crystal & symmetry & case & observed & functional & result \\
\hline
SSeW & P-6m2 & under biaxial strain of +0.5% in the (0001) plane & - & r2SCAN+D3(BJ) & lattice parameter along the a axis 3.247 Å; cell parameter along the c axis 12.72 Å; density 8.430 g/cm³; average nearest-neighbor distance ⟨d$_{NN}$⟩ 2.472 Å; min. W–1NN distance 2.423 Å; longest W bond length in the first coordination shell 2.521 Å \\
C40 TiSi2 & P6222 & - & TiSi2 (Fddd): density 4.08 g/cm³ (X-ray density, X-ray diffraction); TiSi2 (P6422): a = 4.69, c = 6.49 Å (film, Bragg-Brentano X-ray diffraction) & r²SCAN & lattice parameter along the a axis 4.705 Å; cell parameter along the c axis 6.561 Å; density 4.120 g/cm³; average nearest-neighbor distance ⟨d$_{NN}$⟩ 2.564 Å; min. Ti–1NN distance 2.586 Å; longest Ti bond length in the first coordination shell 2.758 Å \\
Al$_{4}$Co$_{5}$Fe & P4/mmm & pressurized to 5 GPa & - & PBEsol & lattice parameter along the a axis 2.799 Å; cell parameter along the c axis 13.99 Å; density 6.947 g/cm³; average nearest-neighbor distance ⟨d$_{NN}$⟩ 2.416 Å; min. Al–1NN distance 2.425 Å; longest Al bond length in the first coordination shell 2.445 Å \\
C$_{2}$SiZr & P3m1 & - & - & PBEsol & lattice parameter along the a axis 3.305 Å; cell parameter along the c axis 22.23 Å; density 4.529 g/cm³; average nearest-neighbor distance ⟨d$_{NN}$⟩ 1.974 Å; min. Zr–1NN distance 2.093 Å; longest Zr bond length in the first coordination shell 2.251 Å \\
AlAsIn$_{3}$N$_{3}$ & Pm & under biaxial strain of -2.4% in the (100) plane & - & r²SCAN & lattice parameter along the a axis 5.964 Å; length of lattice vector b 3.581 Å; cell parameter along the c axis 6.129 Å; density 6.198 g/cm³; average nearest-neighbor distance ⟨d$_{NN}$⟩ 2.074 Å; min. As–1NN distance 2.351 Å \\
S$_{7}$SeSn$_{3}$V & P3m1 & - & - & rVV10 & lattice parameter along the a axis 3.687 Å; cell parameter along the c axis 23.13 Å; density 4.333 g/cm³; average nearest-neighbor distance ⟨d$_{NN}$⟩ 2.583 Å; min. Sn–1NN distance 2.607 Å; longest Sn bond length in the first coordination shell 2.712 Å \\
ErRbS$_{2}$ & R-3m & pressurized to 2 GPa & ErRbS2 (R-3m) at ambient pressure: a = 4.026, c = 22.802 Å & PBEsol & lattice parameter along the a axis 3.950 Å; cell parameter along the c axis 22.27 Å; density 5.246 g/cm³; average nearest-neighbor distance ⟨d$_{NN}$⟩ 2.827 Å; min. Er–1NN distance 2.696 Å; longest Er bond length in the first coordination shell 2.696 Å \\
Ca$_{3}$CdNi$_{8}$ & R3m & pressurized to 5 GPa & - & r²SCAN & lattice parameter along the a axis 4.904 Å; cell parameter along the c axis 24.17 Å; density 6.950 g/cm³; average nearest-neighbor distance ⟨d$_{NN}$⟩ 2.573 Å; avg. NN distance at the Cd site (16 neighbors) 2.892 Å \\